We ran GW (G0W0@HSE06) on Rb4HCl2Br in P2/m, no. 10 (-1% strain applied along the [100] axis) and found that its calculated band gap is 6.34 eV. We ran vdW-DF3-opt1 on Ti2Ru3RhAl2 in I-4m2, no. 119 and found that its volume is 13.7 Å³ per atom. We ran DFT-PBEsol on SnTaNbO6 in Cm, no. 8 and found that its formation energy is -2.44 eV per atom. We ran DFT-HSE06 on TaRuNiZn in F-43m, no. 216 and found that its formation energy is -0.32 eV per atom. When SrCaMgS3 in C2/c, no. 15 (in the unit cell of SrCaMgSe3) is calculated with CAM-B3LYP (remark: without LO-TO splitting), the highest zone-center phonon frequency is 268 cm⁻¹. We ran PET-OMAD-S (machine-learned potential) on NiS (nickel monosulfide) in F-43m, no. 216 and found that its volume is 15.2 Å³ per atom. In the lab, NiS (R3m) shows a volume of 13.96 Å³/atom (diffraction). We ran DFT-PBEsol on Cr4In in I4/m, no. 87 and found that its elastic constant C33 is 373.7 GPa, its elastic constant C44 is 88.80 GPa, its Poisson's ratio (Hill average) is 0.329, its longitudinal speed of sound in a polycrystal is 6.229 km/s, its transverse speed of sound in a polycrystal is 3.144 km/s and its elastic Debye temperature is 448.5 K. When WRu3C4 in R3m, no. 160 is calculated with SevenNet-l3i5 (machine-learned potential), the volume is 12.0 Å³ per atom.